compound  space group  case  lab value  method  remark  average volume per atom [Å^3/atom]
GeSiO$_4$  C2  at 6 gigapascals  -  PET-OMat-S (machine-learned potential)  -  13.5
Ni$_3$Fe$_2$  P$\bar{3}$m1  -4.5% isotropic strain within the (0001) plane  -  GGA-PBE  -  10.3
Sn$_3$Si$_5$  Pmm2  -  -  GFN1-xTB (tight binding)  -  25.5
C36 Co$_2$Nb  P6$_3$/mmc  uniaxial strain ε = +1.6% along [1$\bar{1}$00]  unstrained Co2Nb (Fd-3m): volume 12.95 Å³/atom (diffraction)  MACE-MPA-0 (machine-learned potential)  -  12.9
Ge2SiC  P3m1  at 1.5 GPa  -  LDA  -  15.2
ScGaO$_3$  R$\bar{3}$  uniaxial strain ε = -0.75% along [11$\bar{2}$0]  -  GGA-PBEsol  -  10.6
Ge2Si3  R-3m  -  -  GFN1-xTB (tight binding)  -  22.9
Sn$_3$Ge$_5$  P3m1  -  -  GGA-PBEsol  -  27.1
tetragonal perovskite lead(II) titanate  -  -  volume 12.67 Å³/atom (158 K, diffraction)  PBE+U  doubtful: it relaxed to a cell whose proportions differ from the given one's by over 8%  14.1
ZnGePAs  R3m  -  -  GGA-PBE  -  22.3
Al$_2$Nb$_3$Mo$_3$C$_4$  P$\bar{3}$m1  uniaxial strain ε = -0.5% along [11$\bar{2}$0]  -  GGA-PBE  -  12.9
InScN$_2$  P3m1  -  -  PET-MAD-S 1.6 (machine-learned potential)  -  11.9
TaSbO5  Pm  -0.8% biaxial strain in the (100) plane  -  SevenNet-0 (machine-learned potential)  -  14.0
Nb$_3$HfS$_8$  Cmmm  -  -  GGA-PBEsol  -  20.3
Ti$_4$CN  I$\bar{4}$m2  uniaxial strain ε = +2% along [100]  -  GFN1-xTB (tight binding)  -  12.6
Ag (metallic silver)  Fm$\bar{3}$m  -  volume 16.87 Å³/atom (diffraction)  GGA-PBEsol  -  16.6